Calculated properties

Q: What does DFT (PBEsol) give for the (110) surface of rock-salt SnSe [Fm-3m] (10.5 Å film)?
A: The surface energy γ is 0.45 J/m².

Q: What does PBE+D3(BJ) give for an atomically thin sheet of monoclinic MoReS4 [C2/m] (1 ML)?
A: The E_vac − E_F is 4.48 eV.

In the lab, GeO2 (P42/mnm) shows a band gap of 4.68 eV (rutile).
Q: What does HSE06@PBE give for argutite (germanium dioxide)?
A: The calculated lowest direct bandgap is 3.426 eV.

Q: What does HSE06@PBE give for a monoclinic LaLuS3(100) slab [P21/m] (6.9 Å thick film)?
A: The calculated lowest direct bandgap is 3.442 eV.

Task: estimate the DFT (PBEsol) result for tetragonal strontium gallium tantalate (Sr2GaTaO6) [P4/mcc].
Answer: ΔE_f -2.86 eV/atom

Q: What does DFT (PBEsol) give for a Nb2SC MAX phase(11-20) slab (6.5 Å thick film)?
A: The DOS near E_F (about ±0.2 eV) is 0.802 states/eV per atom.

Q: What does DFT (PBE) give for a zincblende aluminum phosphide(110) slab (9.6 Å thick film)?
A: The ionisation energy is 5.70 eV.

Q: What does DFT (PBEsol) give for trigonal ordered Ta0.5Nb1.5Mo [P-3m1]?
A: The lattice parameter along the a axis is 4.566 Å, the cell parameter along the c axis is 5.532 Å, the crystallographic density D_x is 10.83 g/cm3, the mean nearest-neighbor separation is 2.753 Å and the shortest interatomic contact is 2.747 Å.

In experiments on the (110) surface of GaP (F-43m), the electron affinity is 3.45 eV (single crystal, (110) face, cleaved surface, approximate preliminary value, photoemission).
Task: estimate the PBE+D3(BJ) result for the (110) surface of zinc-blende GaP [F-43m] (15.4 Å film).
Answer: E_vac − E_CBM 4.17 eV

When Al2O3 (R-3c) is measured, the mean surface energy is 1 J/m² (from equilibrium with liquid nickel, sessile drop).
Task: estimate the r2SCAN+D4 result for an alpha-alumina(0001) slab (8.7 Å thick film) (remark: doubtful: it includes the strain energy of another functional's geometry).
Answer: surface energy γ 2.01 J/m²

Task: estimate the DFT (PBEsol) result for monoclinic Si5C3Ge2 [Cm].
Answer: ΔE_f 0.19 eV/atom

Q: What does DFT (PBE) give for the (11-20) surface of HfSiC2 [P3m1] (8.3 Å film)?
A: The ionisation energy is 3.61 eV.

Q: What does r2SCAN+rVV10 give for a neutral missing Sn atom (v_Sn) in yuanjiangite (AuSn) (32 atoms per supercell)?
A: The DOS near E_F (about ±0.4 eV) is 0.364 states/eV per atom.

Q: What does PBE+D3(BJ) give for a neutral S vacancy in GeS2 [I-42d] (24-atom cell, Ge-rich) (remark: doubtful: it relaxed to a cell whose proportions differ from the given one's by over 8%)?
A: The formation enthalpy is 0.98 eV.

Task: estimate the SevenNet-l3i5 (machine-learned potential) result for the (100) surface of MnP-type NiSi [Pnma] (10.2 Å film).
Answer: surface energy γ 1.91 J/m²

Task: estimate the PBE+D3(BJ) result for P incorporated on the Ge sublattice (P_Ge) in rhombohedral ordered Sn0.5Ge0.5 [R-3m] (25% P-doped).
Answer: DOS near E_F (about ±0.4 eV) 0.214 states/eV per atom

Q: What does rSCAN give for monoclinic In4Ga2As3Sb3 [C2] (remark: doubtful: it includes the strain energy of another functional's geometry)?
A: The ΔE_f is -0.30 eV/atom.

Q: What does DFT (PBEsol) give for a 4H-germanium(0001) slab (slab thickness 13.1 Å, H-passivated)?
A: The E_vac − E_CBM is 4.12 eV.

Task: estimate the DFT (LDA) result for a sheet of Fe2PCl.
Answer: DOS near E_F (about ±0.4 eV) 0.888 states/eV per atom and near-E_F spin polarization -13.91 %

Task: estimate the PBE+D3(BJ) result for an atomically thin sheet of trigonal SnSSe [P3m1] (number of layers: 2).
Answer: E_vac − E_CBM 5.10 eV

Task: estimate the DFT (PBE) result for rhombohedral Mn2Co4TlGa [R-3m].
Answer: lattice parameter along the a axis 4.145 Å and cell parameter along the c axis 20.64 Å

Q: What does DFT (PBEsol) give for pyrite-type gold diantimonide?
A: The DOS near E_F (about ±0.4 eV) is 0.410 states/eV per atom.

Task: estimate the HSEsol result for an atomically thin sheet of monoclinic Sn2PtS3Se3 [Cm] (1 ML) (remark: doubtful).
Answer: E_vac − E_CBM 4.68 eV

Task: estimate the RPBE result for the (100) surface of TaV [P21/m] (5.5 Å film) (remark: doubtful: it includes the strain energy of another functional's geometry).
Answer: surface energy γ 2.66 J/m²

Experiment gives AgGaTe2 (I-42d) a volume of 29.51 Å³/atom (diffraction).
Q: What does PW91 give for AgGaTe2 [I-42d]?
A: The cell volume per atom is 32.1 Å^3/atom.

Q: What does DFT (PBEsol) give for the (001) surface of cubic gadolinium nitride (GdN) [Fm-3m] (9.8 Å thick film) (remark: doubtful: it includes the strain energy of another functional's geometry)?
A: The surface energy γ is 0.97 J/m².

Task: estimate the HSE06@PBE result for a rhombohedral ordered Ga0.5Al0.5P(11-20) slab [R3m] (5.8 Å thick film).
Answer: E_vac − E_CBM 4.82 eV

Q: What does DFT (PBE) give for Nb incorporated on the W sublattice (Nb_W) (site 1 of 2) in trigonal WSiC2 [P3m1] (1/8 substitution)?
A: The DOS near E_F (about ±0.4 eV) is 0.329 states/eV per atom.

Q: What does DFT (r2SCAN) give for trigonal GeSi2 [P3m1]?
A: The calculated largest spacing between adjacent energy levels near the Fermi level is 0.703 eV and the calculated energy of the lowest unoccupied state relative to the highest occupied state is 0.703 eV.

Experimentally, Fe2O3 (R-3c) has a formation enthalpy of -822.2 kJ/mol (trigonal, 293 K).
Q: What does DFT (LDA) give for rhombohedral ferric oxide (Fe2O3) [R-3c] (remark: doubtful: it includes the strain energy of another functional's geometry)?
A: The ΔE_f is -1.61 eV/atom.

Q: What does DFT (PBE) give for the (10-10) surface of indium nitride (InN) (12.4 Å thick film)?
A: The surface energy γ is 1.20 J/m².

Q: What does PBE+D3 give for the (010) surface of SiCO4 [Cc] (7.8 Å film)?
A: The ionisation energy is 8.54 eV.